Computed values

| crystal | symmetry | system | theory | volume [Å³/atom] | experimental value |
|---|---|---|---|---|---|
| monoclinic LiHBrI | Pm, monoclinic | - | PET-MAD-S 1.6 (machine-learned potential) | 28.9 | - |
| monoclinic AlNH₂ | Cm, monoclinic | - | PBEsol+D3 | 9.3 | - |
| rhombohedral Pd₃Au | R3̄m, rhombohedral | - | HSE | 15.6 | - |
| rhombohedral BaCdO₂ | R3̄m, rhombohedral | - | GGA-PBEsol | 16.4 | BaCdO2 (Pnma): volume 16.86 Å³/atom (diffraction) |
| cubic TaSi | P2₁3, cubic | - | PET-MAD-S 1.6 (machine-learned potential) | 15.3 | - |
| tetragonal TiWCN | I4₁md, tetragonal | - | r2SCAN+SOC | 10.0 | - |
| HfPd5Zn | P4/mmm | - | HSE | 16.2 | - |
| Cu10SnGe | C2/m | at 1.5 GPa | SG4 | 12.4 | - |
| monoclinic Y₂C₃N₆ | C2/m, monoclinic | -3% biaxial strain in the (001) plane | r²SCAN | 12.1 | - |
| tetragonal Ba₃CaS₄ | P4/mmm, tetragonal | - | GGA-PBEsol | 29.7 | - |
| cubic YRhPtZn | F4̄3m, cubic | - | r²SCAN | 17.0 | - |
| orthorhombic Al₄NP₃ | Amm2, orthorhombic | at 4 GPa | GGA-PBEsol | 16.9 | - |
| rhombohedral IGZO | R3m, rhombohedral | - | optPBE-vdW | 12.2 | - |
| orthorhombic PtSbTe | Pmn2₁, orthorhombic | - | AM05 | 24.4 | - |
| tetragonal AgHg₂GaS₄ | I4̄2m, tetragonal | - | r2SCAN+SOC | 23.6 | - |
| rhombohedral CoNi₃Te₈ | R3̄, rhombohedral | - | PET-OMat-S (machine-learned potential) | 21.6 | - |